K2NiF6 in Fm-3m / r2SCAN+U / highest phonon frequency: 688 cm-1 / highest longitudinal phonon frequency at gamma: 688 cm-1 / mean phonon frequency: 283 cm-1 / Debye temperature of the mean phonon frequency: 543 K / widest phonon gap: 165 cm-1 / zero point energy: 52.6 meV/atom
K$_{3}$SbSe$_{4}$ in R3c, conduction-band electrons / r2SCAN + SOC / Seebeck coefficient at 300 K (doping 1e+18 per cm³): -452 μV/K / Seebeck coefficient at 300 K (doping 1e+19 per cm³): -258 μV/K / Seebeck coefficient at 300 K (doping 1e+20 per cm³): -97 μV/K / Seebeck coefficient at 300 K (doping 1e+21 per cm³): -46 μV/K
zinc-blende ZnO, conduction-band electrons / PBEsol on HSE06 bands / conductivity mass at 300 K: 0.25 m_e / density of states mass of all valleys at 300 K: 0.24 m_e / effective density of states at 300 K: 0.30 ×10¹⁹ per cm³ / modelled Seebeck coefficient at 1e18 per cm3 at 300 K: -270 μV/K / electronic permittivity: 4.10 / static permittivity: 9.3
Cs$_{2}$Mo$_{3}$O$_{9}$(TeO$_{3}$) in P6$_{3}$ / HSE / electronic permittivity: 3.89 / refractive index: 1.97 / birefringence: 0.110 / reflectance below the gap: 0.107 / electronic polarisability: 34.4 Å³ per formula unit; vs measured: size of the birefringence 0.184 (for light of 546.1 nm)